Calculated properties

r2SCAN+D4 gives CsCl-type CsI in No. 221 a lattice constant a of 4.583 Å. Measurements on it find a = 4.567 Å (CsCl type, powder, 300 K, X-ray diffraction). r²SCAN predicts that kagome Bi₅Ti₃Cs has a lattice constant a of 5.801 Å and a lattice constant c of 9.755 Å. r2SCAN+rVV10 predicts that Zr2Co in I4/mcm has a spin moment of Zr of 0.00 μB and a spin moment of Co of 0.82 μB. PBE+D3 predicts that Al₅Y₃O₁₂ garnet (remark: of the electrons alone, at long wavelengths) has a refractive index of 1.90 and a birefringence of 0.000. Measurements on it find a refractive index of 1.83 (garnet, at 1060 nm). CAM-B3LYP predicts that B1 RbCl (on the r2SCAN+rVV10 structure) has a theoretical band gap of 9.2 eV. In the lab, RbCl (Fm-3m) shows a band gap of 8.3 eV. AM05 predicts that Sn₂Ga₂S₅ in No. 33 has a lattice constant a of 12.481 Å, a lattice constant b of 6.285 Å and a lattice constant c of 10.862 Å. In the lab, Sn2Ga2S5 (Pna21) shows a = 12.41, b = 6.22, c = 10.88 Å (diffraction, on the paper's own axes). RPBE gives antifluorite Mg₂Si an elastic constant C33 of 113 GPa, an elastic constant C44 of 43.0 GPa and an elastic constant C66 of 43.0 GPa. When Mg2Si (Fm-3m) is measured, the C44 is 46.4 GPa. BLYP predicts that rock-salt SrSe has an isotropic shear modulus of 25.8 GPa, an isotropic Young's modulus of 63.1 GPa, an isotropic Poisson's ratio of 0.222, an elastic constant C11 of 81.9 GPa, an elastic constant C12 of 15.8 GPa and an elastic constant C13 of 15.8 GPa. LAK predicts that TbPO₄ in No. 141 (remark: without LO-TO splitting) has a highest zone-center phonon frequency of 1049 cm⁻¹. In experiments on it, the highest zone-centre phonon is 1049 cm⁻¹ (zircon, single crystal, 298 K, highest Raman-active mode, B1g internal; 11 of 12 expected Raman modes observed, polarized Raman). RPA gives hcp Zr (on the r2SCAN structure) a bulk modulus of 98 GPa. As measured, Zr (P63/mmc) has a bulk modulus of 89.8 GPa. LC-ωPBE predicts that ilmenite TiFeO₃ (on the r2SCAN+U structure) has a theoretical band gap of 8.2 eV. r²SCAN gives tetragonal zircon BiVO4 in I41/amd a formation energy of -2.1 eV per atom. HSE06+D3 gives CsCl-type IrSc a formation energy of -1.3 eV per atom. Experiment gives it a formation enthalpy of -179.4 kJ/mol (powder, direct synthesis calorimetry). HSE06 predicts that matlockite-type SrClF in P4/nmm has an isotropic shear modulus of 24.9 GPa, an isotropic Young's modulus of 64.0 GPa, an isotropic Poisson's ratio of 0.286, an elastic constant C11 of 87.9 GPa, an elastic constant C12 of 26.1 GPa and an elastic constant C13 of 38.5 GPa. In the lab, SrClF (P4/nmm) shows a C11 of 93.8 GPa (ultrasonic and Brillouin scattering) and a C12 of 29.6 GPa (ultrasonic and Brillouin scattering). LDA gives Y3Ga5O12 in Ia-3d an electronic permittivity of 4.15. As measured, it has an electronic permittivity of 3.72 (garnet). optB88-vdW gives monoclinic Sn₅Cu₆ a volume of 18 Å³ per atom. When Sn5Cu6 (C2/c) is measured, the volume is 17.78 Å³/atom (diffraction). r²SCAN gives Dy3Ga5O12 in Ia-3d an electronic permittivity of 3.85. r2SCAN+D3 gives wurtzite CdS in No. 186 an isotropic shear modulus of 16.2 GPa, an isotropic Young's modulus of 44.8 GPa, an isotropic Poisson's ratio of 0.381, an elastic constant C11 of 85.7 GPa, an elastic constant C12 of 54.9 GPa and an elastic constant C13 of 47.3 GPa. Experimentally, CdS (P63mc) has a shear modulus of 15 GPa (hexagonal, 293 K, polycrystal average from single-crystal data), a Young's modulus of 42 GPa, a Poisson's ratio of 0.38 (hexagonal, 293 K, polycrystal average from single-crystal data), a C11 of 90.7 GPa, a C12 of 53.3 GPa (wurtzite) and a C13 of 45.67 GPa (B4 (α-ZnS type), 300 K). PBE0 predicts that grossite (Al₄CaO₇) has a theoretical band gap of 6.6 eV. HSEsol predicts that Lu2O3 in Ia-3 has a volume of 14 Å³ per atom. In experiments on it, the volume is 14.04 Å³/atom (diffraction). r²SCAN gives cubic Tl₂Cd₂S₃O₁₂ a volume of 15 Å³ per atom. Experiment gives it a volume of 14.89 Å³/atom (295 K, diffraction). mTASK gives KAg11V4O16 in Pbca (on the r2SCAN structure) a theoretical least direct gap of 1.74 eV. PBEsol predicts that Be₄B in No. 129 has a volume of 8 Å³ per atom. In the lab, Be4B (P4/nmm) shows a volume of 8.00 Å³/atom (diffraction). HSEsol gives rutile FeF2 in P42/mnm a lattice constant a of 4.660 Å and a lattice constant c of 3.274 Å. In experiments on FeF2 (P42/mnm), a = 4.69, c = 3.31 Å (rutile).